First-principles data

Q: What does DFT-HSE06 give for Sc2O (space group I4_1/amd)?
A: The theoretical band gap is 0.0 eV.

Task: estimate the DFT (LDA) result for CaS (space group P6_3/mmc) (+1% uniaxial deformation along [11-20], cell otherwise fixed).
Answer: theoretical band gap 2.4 eV
In the lab, unstrained CaS (Fm-3m) shows a band gap of 4.43 eV.